According to LDA, the point defect F_O (3-fold site) in Mg2C2O3Se3 (C2) (1-in-9 replacement) has a total spin magnetic moment of the cell of 1 μ_B and a largest local spin magnetic moment μ_spin of 0.738 μ_B.
In experiments on AgCl (Fm-3m), the ionisation energy is 6 eV (photoemission threshold). At the HSE06@PBE level, the (10-10) surface of AgCl (P63mc) (10.9 Å film) shows an ionisation energy of 7.50 eV.
In experiments on TiO2 (Pbcn), the band gap is 3.18 eV (powder, nanostructure, valence-loss EELS and UV-VIS diffuse reflectance). At the GGA-PBE level, a (0 1 0)-oriented surface of titanium(IV) oxide-II (Pbcn) (d_slab = 5.5 Å) shows a calculated band gap Eg of 2.74 eV.
According to RPBE, a (1 0 0)-oriented surface of CdZnTe2 (Pmn21) (d_slab = 9.0 Å) has an ionisation energy of 5.31 eV.
At the rev-vdW-DF2 level, a neutral S-on-Ta antisite in TaMoS3Se (P3m1) (24-atom cell) shows a near-Fermi-level density of states (DOS, window half-width ≈ 0.4 eV) of 0.156 states/eV per atom.
At the GGA-PBEsol level, the (100) surface of TiPdSi2 (Pmn21) (5.9 Å film) shows a mean nearest-neighbour distance of 2.487 Å, a height difference between the highest and lowest nuclei in the film of 4.143 Å and a minimum interatomic distance of 2.434 Å.
At the PBE+D3(BJ) level, a nanosheet of MoSeTe (Cm) (1L) (remark: doubtful) shows an ionisation energy of 4.74 eV.
According to PBE+D3, the (11-20) surface of Al2AsBi (P3m1) (10.7 Å film) has an ionisation energy of 4.55 eV.
At the GGA-PBEsol level, the point defect Al_i[0] in kalsilite (KAlSiO4) (P63) (supercell of 42 atoms) shows a total spin magnetic moment of the cell of 1 μ_B and a largest local spin magnetic moment μ_spin of 0.258 μ_B.
According to GGA-PBE, a (0001)-oriented surface of hcp elemental gadolinium (P63/mmc) (d_slab = 8.7 Å) has a surface energy γ of 0.89 J/m^2.
At the GGA-PBE level, a nanosheet of SiGe5P6 shows an E_vac − E_CBM of 4.15 eV.
At the r²SCAN level, a (1 1 0)-oriented surface of IrRhAl2 (P4/mmm) (d_slab = 4.2 Å) shows a work function of 4.95 eV.
According to GGA-PBEsol, a (0 0 1)-oriented surface of sodium tetrathioarsenate (I-43m) (d_slab = 7.0 Å) has an ionisation energy of 6.18 eV.
According to mBJ, the point defect Ga_Si (site 2 of 2) in HfZrSi2O8 (I-4m2) (with 16.7% gallium) has a total spin magnetic moment of the cell of 1 μ_B and a largest local spin magnetic moment μ_spin of 0.187 μ_B.
At the LDA level, a (0001)-oriented surface of Mo2P2O (R-3m) (d_slab = 12.4 Å) shows a mean nearest-neighbour distance of 2.041 Å, a height difference between the highest and lowest nuclei in the film of 10.87 Å and a minimum interatomic distance of 1.742 Å.
According to GGA-PBEsol, CoNiSi4 (P4/mmm) has a cell parameter a of 3.768 Å, a c-axis lattice parameter of 5.341 Å, a density of 5.036 g/cm³, a mean nearest-neighbour distance of 2.301 Å and a minimum interatomic distance of 2.297 Å.